Within PBE, Cu2InGaSe4 [Aem2, #39] is found to have a volume per atom of 24 Å^3/atom.
Within MACE-MPA-0 (machine-learned potential), Ta2NbCN2 [Pm] (+0.75% uniaxial strain along [010]) is found to have an elastic strain energy of 0.835 meV per atom and an applied uniaxial stress (σ > 0 for tension) of 3.135 GPa.
Ta2O5 [Pmm2, #25] (uniaxial strain ε = +0.5% along [001]) was studied in r2SCAN, where its m_e* equals 0.59 m_0.
BaPbSn2O6 [Amm2, #38] was studied in MACE-MPA-0 (machine-learned potential) (remark: without LO-TO splitting), where its highest-frequency Γ mode without LO–TO splitting equals 631 cm⁻¹.
In experiments on unstrained Ca2NH (Fd-3m), the volume is 16.28 Å³/atom (293 K, diffraction). Within PBEsol, Ca2NH [P-3m1, #164] (uniaxial strain ε = -2% along [0001]) is found to have a volume per atom of 15 Å^3/atom.
Within PBE, ordered Sn0.25Si0.75O2 [Pmm2, #25] is found to have a hole effective mass (harmonic mean over directions) of 1.392 m_0.
In the lab, Bi0.5Na0.5TiO3 (rhombohedral perovskite, R3c) shows a band gap of 3.07 eV (powder, UV-vis absorption). NaBiTi2O6 [R3, #146] was studied in LAK, where its calculated direct band gap equals 3.320 eV.
TaWN2 [Imm2, #44] was studied in WC, where its N(E) within ~0.2 eV of E_F equals 0.353 states/eV per atom and its avg. Fermi velocity v_F equals 5.389 10⁵ m/s.
Within PBEsol, Cr3SnO8 [C2/m, #12] (at 6 GPa) is found to have a volume per atom of 10 Å^3/atom.
ReO3-type WO3 (under biaxial strain of +1.6% in the (110) plane) was studied in PET-OMat-S (machine-learned potential), where its elastic strain energy equals 9.595 meV per atom and its mean in-plane stress (negative in compression) equals 6.333 GPa.
When SnO (P4/nmm) is measured, the smallest direct gap is 2.27 eV. SnO [Pmn21] was studied in optB88-vdW, where its calculated direct band gap equals 2.012 eV.
Co2ZrSi2 [I4/mmm, #139] was studied in MS2, where its N(E) within ~0.2 eV of E_F equals 0.395 states/eV per atom.